DFT results

HSE06@PBE run on potassium nitrate phase IV, biaxially strained by +2% in the (001) plane finished: computed lowest direct bandgap = 5.052 eV
DFT-PBE run on vanadium mononitride (VN) in P63mc, #186 (remark: doubtful: it includes the strain energy of another functional's geometry) finished: total energy with respect to the NaCl-type structure = 171.5 meV per atom
DFT-PBE run on MoWO6 in Pmm2, #25, +3% axial strain along [100] at fixed cross-section (remark: doubtful) finished: strain energy per atom = 16.42 meV per atom
DFT-PBE run on MgCaB8 in Pmn21, #31 (remark: doubtful: the gap is so narrow that the bands may be crossed or inverted) finished: computed band gap = 0.05 eV
WC run on AgYO2 in P-6m2, #187, relaxed from P3m1 (remark: doubtful) finished: electronic density of states near the Fermi level (within about 0.2 eV) = 0.120 states/eV per atom
GFN1-xTB (tight binding) run on WZ indium(III) phosphide, at 1 GPa (remark: without LO-TO splitting) finished: maximum zone-center phonon frequency (no LO-TO splitting) = 344 1/cm; vs experiment: InP (zinc blende, F-43m) at ambient pressure: highest zone-centre phonon 302 cm⁻¹ (confocal micro-Raman)
Stillinger-Weber (force field) run on Zn2HgCd5Se8 in P3m1, #156, uniaxial [0001] strain of +2% finished: atomic volume = 26.7 Å³/atom
DFT-PBEsol run on SnMn3 in P63/mmc, #194, biaxially strained by -0.5% in the (0001) plane finished: magnetic moment per atom = 1.25 Bohr magnetons per atom
DFT-PBEsol run on indium(III) fluoride (InF3) in Pm-3m, #221, -3.6% biaxial (001) strain at constant perpendicular cell length finished: electron band mass = 0.43 m0
DFT-PBEsol run on Sn2ZrHfSe8, atomically thin sheet, uniaxial strain of -1.2% in the sheet plane, transverse to the shortest primitive vector finished: WF = 5.79 eV
DFT-PBE run on PbTi2NbO6 in P4/mmm finished: atomic volume = 11.9 Å³/atom
DFT-PBE run on V3S4 in C2/m, no spin finished: length of lattice vector a = 12.62 Å, lattice constant b = 3.176 Å, lattice constant c = 5.852 Å, ρ_calc = 4.394 g/cm³, avg. NN distance r_NN = 2.347 Å; vs experiment: V3S4 (C2/m): a = 12.599, b = 3.282, c = 5.867 Å (diffraction, on the paper's own axes)
PBE+D3 run on wurtzite gallium(III) nitride, biaxially strained by +1.5% in the (11-20) plane finished: strain energy per atom = 5.975 meV per atom, mean in-plane normal stress in the tension-positive convention = 5.213 GPa
HSE06@PBE run on B-Nb2O5 in C2/c finished: computed lowest direct bandgap = 4.635 eV; vs experiment: Nb2O5 (orthorhombic, Pbam): band gap 3.5 eV
GFN1-xTB (tight binding) run on TiPt2Se6 in P-3m1, +2.4% biaxial strain in the (0001) plane, other dimensions held finished: electronic density of states near the Fermi level (within about 0.2 eV) = 0.836 states/eV per atom, strain energy per atom = 9.810 meV per atom, mean in-plane normal stress in the tension-positive convention = 3.418 GPa
DFT-PBE run on Ti2CaSrO6 in P4mm, #99 (remark: doubtful: it includes the strain energy of another functional's geometry) finished: enthalpy of formation = -3.09 eV/atom
HSE06@PBE run on ZnIn2SiO6 in R-3, +3% biaxial strain in the (0001) plane finished: computed lowest direct bandgap = 2.801 eV
GFN1-xTB (tight binding) run on Sn4Ge7Si in P3m1, #156, +2.25% [0001]/[11-20] shear strain finished: strain energy per atom = 0.744 meV per atom, shearing stress (τ) = 0.402 GPa
DFT-HSE06 run on w-boron nitride in P63mc, #186 finished: computed band gap = 6.57 eV; vs experiment: BN (hexagonal, P63/mmc): band gap 5.97 eV (single crystal)
MACE-MPA-0 (machine-learned potential) run on spinel VMg2O4 finished: shear modulus (VRH average) = 74.23 GPa, Hill-averaged Young's modulus = 192.1 GPa, elastic stiffness c11 = 232.7 GPa, elastic stiffness c12 = 117.0 GPa, elastic stiffness c44 = 87.71 GPa
DFT-r2SCAN run on CuIn3 in P63/mmc finished: electronic density of states near the Fermi level (within about 0.2 eV) = 0.370 states/eV per atom
DFT-PBE run on ZnCdCu2O4 in Pm, #6 (remark: doubtful: it includes the strain energy of another functional's geometry) finished: enthalpy of formation = -0.72 eV/atom
DFT-r2SCAN run on ReMoWS6, atomically thin sheet, in-plane uniaxial ε = +2.4%, ⊥ shortest lattice translation, other dimensions kept constant finished: computed band gap = 0.00 eV
MACE-MPA-0 (machine-learned potential) run on beta-Si3N4 in P63/m, +0.75% biaxial strain in the (11-20) plane finished: atomic volume = 10.7 Å³/atom; vs experiment: unstrained Si3N4 (P63/m): volume 10.39 Å³/atom (150 K, diffraction)
DFT-PBE run on NaCu3O2 in R-3m finished: enthalpy of formation = -0.60 eV/atom
DFT-PBEsol run on BiTi in P63/mmc, #194 finished: ρ_calc = 9.225 g/cm³, avg. NN distance r_NN = 2.853 Å, length of lattice vector a = 4.146 Å, lattice constant c = 6.211 Å, average distance from the Ti site to its 8 nearest neighbors = 2.916 Å
HSE06@PBE run on Mo2SSe3, atomically thin sheet, uniaxial Δa/a_0 = +3.2% at fixed transverse dimensions, with a the shortest lattice vector (remark: doubtful) finished: ionization potential = 5.45 eV
rSCAN run on SbNbAs2I2 in P-6m2 finished: electronic density of states near the Fermi level (within about 0.2 eV) = 0.600 states/eV per atom
DFT-PBE run on Sn2OF5 in C2/m, #12 finished: atomic volume = 15.3 Å³/atom; vs experiment: volume 14.19 Å³/atom (293 K, diffraction)
TPSS run on Zr3Hf2S10 in I4/mmm, #139 finished: electronic density of states near the Fermi level (within about 0.4 eV) = 0.191 states/eV per atom
DFT-r2SCAN run on AlYN2 in P3m1, #156 finished: atomic volume = 14.2 Å³/atom
DFT-PBEsol run on PbMgO2 in Amm2, #38, biaxially strained by -1% in the (010) plane finished: length of lattice vector a = 3.043 Å, lattice constant b = 3.070 Å, lattice constant c = 11.90 Å, ρ_calc = 7.875 g/cm³, avg. NN distance r_NN = 2.140 Å, minimum distance from O to its nearest neighbors = 1.999 Å